Simulation summary

BiHf2N (space group P6_3/mmc)
functional: r²SCAN+SOC
volume per atom: 17.5 Å3/atom

BrClH2Na4O2 (space group Pm), -1% [010] uniaxial strain
functional: PET-OMat-S (machine-learned potential)
remark: without LO-TO splitting
top zone-centre optical mode: 3682 1/cm

BaOSnSr2 (space group P4/mmm)
functional: PBEsol
bulk modulus B_0: 46 GPa

AgGa3 (space group P4/mmm)
functional: PET-OMat-S (machine-learned potential)
volume per atom: 18.3 Å3/atom

rhombohedral perovskite potassium niobium oxide, +1.5% [11-20] uniaxial strain
functional: r²SCAN
strain energy: 0.793 meV/atom
uniaxial stress (tension positive): 1.727 GPa

HfPdSi (space group P-6m2)
functional: r²SCAN
volume per atom: 16.2 Å3/atom
experiment: HfPdSi (Pnma): volume 16.05 Å³/atom (diffraction)

Nb5Pt (space group C2/m)
functional: PET-MAD-S 1.6 (machine-learned potential)
remark: without LO-TO splitting
top zone-centre optical mode: 229 1/cm

Ag3Ni (space group Pm-3m)
functional: r²SCAN
min. optical phonon freq. at Γ (imag. as negative): 111.5 1/cm

KLi2P (space group R-3m)
functional: PET-OMAD-S+D3(BJ) (machine-learned potential)
elastic constant C44: 11.84 GPa
VRH Poisson's ratio: 0.161
longitudinal wave speed c_L in a polycrystal: 5.559 km/s
v_t (polycrystal): 3.533 km/s
Debye temperature Θ_D from the average sound velocity: 426.4 K

YScGa2O4Se2 (space group I4mm)
functional: HSE06
calculated E_g: 1.93 eV

Hf2CN4 (space group P-3m1)
functional: TPSS
volume per atom: 12.3 Å3/atom

CaNiLiGa (space group R3m)
functional: PBEsol
density of states N(E) averaged over approximately E_F ± 0.2 eV: 0.625 states/eV per atom
G_VRH: 22.14 GPa
E_Hill: 57.73 GPa
elastic constant C11: 110.5 GPa
elastic constant C12: 58.59 GPa
elastic constant C13: 26.07 GPa

RbScTe2 (space group P6_3/mmc)
functional: MACE-MPA-0 (machine-learned potential)
volume per atom: 34.8 Å3/atom

GePbS6Se2Zr2 (space group Cm), 4.5 GPa
functional: r²SCAN+D3(BJ)
calculated direct band gap: 0.788 eV

AlGa2Mn3 (space group Cmmm), [010]–[001] shear strain: +4.5%
functional: PET-OMat-S (machine-learned potential)
min. optical phonon freq. at Γ (imag. as negative): 147.2 1/cm

Bi3S3SbTe3 (space group Pm)
functional: r²SCAN+D3(BJ)-ATM
volume per atom: 30.3 Å3/atom

Ag2GaSr (space group R-3m)
functional: HSE06
remark: without LO-TO splitting
top zone-centre optical mode: 165 1/cm

Ca2SnTe3 (space group Immm), +2% uniaxial strain along [010]
functional: r²SCAN
unit-cell parameter a: 4.510 angstrom
b: 6.513 angstrom
cell parameter along the c axis: 13.59 angstrom
ρ: 4.841 g/cm3
average nearest-neighbor distance: 3.193 angstrom
shortest bond length from Sn to its first coordination sphere: 3.205 angstrom

scandium disilicide (ScSi2) (space group P2_1/m), in the unit cell of TiSi2
functional: PBEsol
remark: without LO-TO splitting
top zone-centre optical mode: 495 1/cm

GeIr2Se8Sn (space group P-1)
functional: LAK
density of states N(E) averaged over approximately E_F ± 0.4 eV: 0.591 states/eV per atom

Cu2CdPbS2Te2 (space group Fmm2), at 2 GPa
functional: LDA
volume per atom: 24.3 Å3/atom

B4Nb3 (space group Immm), biaxially strained by -1.6% in the (100) plane
functional: r²SCAN
min. optical phonon freq. at Γ (imag. as negative): 199.5 1/cm

CLa2P3 (space group Imm2)
functional: PBEsol
ρ: 5.514 g/cm3
average nearest-neighbor distance: 2.233 angstrom
unit-cell parameter a: 4.075 angstrom
b: 8.140 angstrom
cell parameter along the c axis: 6.949 angstrom
average of the 3 shortest interatomic distances from the P site: 2.486 angstrom

LuPt2Al3 (space group P6/mmm)
functional: PBEsol
density of states N(E) averaged over approximately E_F ± 0.2 eV: 0.395 states/eV per atom
G_VRH: 75.76 GPa
E_Hill: 193.5 GPa
elastic constant C11: 220.7 GPa
elastic constant C12: 89.12 GPa
elastic constant C13: 94.14 GPa